With PBE+D4, we obtain for trigonal Mg₃Hg₂ZnS₆ (P3m1, #156) a V/N of 23.5 Å3/atom.
Calculations on Hf2N2O (I4/mmm) with DFT (PBEsol) (remark: doubtful) yield a V/N of 17.2 Å3/atom.
With PET-OMat-S (machine-learned potential), we obtain for InGaAs2 (P3m1) a V/N of 26.8 Å3/atom.
Calculations on CaF2-type CoSi₂ (P = 3 GPa) with GFN1-xTB (tight binding) yield a V/N of 13.5 Å3/atom. As measured, CoSi2 (Fm-3m) at ambient pressure has a volume of 12.87 Å³/atom (diffraction).
With DFT (PBEsol), we obtain for trigonal ZrTi₂N₃ (P3̄m1, #164) (P3̄m1 site ordering, fraction of unlike pairs = 17%) a V/N of 10.1 Å3/atom.
Calculations on cubic ordered Sc₀.₂₅Al₀.₇₅N (P4̄3m, #215) with LAK yield a V/N of 11.5 Å3/atom.
Calculations on cubic YPb₃ (Pm3̄m, #221) with DFT (PBE) yield a V/N of 29.4 Å3/atom. In the lab, it shows a volume of 27.89 Å³/atom (diffraction).
With PET-OMat-S (machine-learned potential), we obtain for Sn5Ge3Si4 (P3m1) (-4.5% uniaxial strain along [1-100]) a V/N of 26.9 Å3/atom.
Calculations on tetragonal Li₂PbNAs (P4/mmm, #123) (under biaxial strain of -0.5% in the (001) plane) with DFT (PBE) yield a V/N of 16.3 Å3/atom.
Calculations on orthorhombic ordered Sn₀.₂₅Ge₀.₂₅Si₀.₅O₂ (Pmmm, #47) with rigid-ion Morse (force field) yield a V/N of 9.5 Å3/atom.
Calculations on rhombohedral CoNiSi₄ (R3̄m, #166) (-0.5% [11̄00] uniaxial strain) with DFT (PBEsol) yield a V/N of 12.6 Å3/atom.
Calculations on orthorhombic ordered Zr₀.₅Ti₀.₅Si₂ (F222, #22) (under biaxial strain of +1.6% in the (010) plane) with MS2 yield a V/N of 15.7 Å3/atom.
Calculations on molybdite (MoO₃) with rVV10 yield a V/N of 12.9 Å3/atom. In experiments on MoO3 (Pnma), the volume is 12.69 Å³/atom (diffraction).
With CHGNet 0.3.0 (machine-learned potential), we obtain for monoclinic Ti₅NbN₆ (C2/m, #12) (under biaxial strain of +3% in the (001) plane) a V/N of 10.1 Å3/atom.
With DFT (PBEsol), we obtain for trigonal ScInGaN₃ (P3m1, #156) (under biaxial strain of -2.4% in the (101̄0) plane) a V/N of 10.7 Å3/atom.
Calculations on monoclinic In₆Se₅S (Cm, #8) with PBE+D3(BJ) yield a V/N of 28.8 Å3/atom.
Calculations on NaCl-type BaSe (under biaxial strain of +1.5% in the (001) plane) with DFT (PBEsol) yield a V/N of 36.5 Å3/atom. As measured, unstrained BaSe (Fm-3m) has a volume of 35.94 Å³/atom (diffraction).
Calculations on 4H-Ag (P6₃/mmc, #194) with DFT (PBE) yield a V/N of 17.9 Å3/atom. In experiments on it, the volume is 18.04 Å³/atom (diffraction).
With MACE-MPA-0 (machine-learned potential), we obtain for Sr2HfTiO6 (P4/m) a V/N of 13.1 Å3/atom.
With PET-OMat-S (machine-learned potential), we obtain for monoclinic SnCSi (C2/m, #12) a V/N of 17.4 Å3/atom.
With r2SCAN+D3(BJ), we obtain for rhombohedral Sb₂S₃ (R3̄m, #166) (under biaxial strain of -2.4% in the (0001) plane) a V/N of 23.5 Å3/atom. Measurements on unstrained Sb2S3 (Pnma) find a volume of 24.36 Å³/atom (diffraction).
Calculations on tetragonal BaPbTi₂O₆ (I4mm, #107) with DFT (PBEsol) yield a V/N of 12.7 Å3/atom.
Calculations on PdNi3GeSi3 (Pm) with DFT (PBE) yield a V/N of 13.4 Å3/atom.
Calculations on tetragonal AgCu₂Ga (P4/mmm, #123) (under biaxial strain of +1% in the (001) plane) with DFT (r2SCAN) yield a V/N of 13.8 Å3/atom.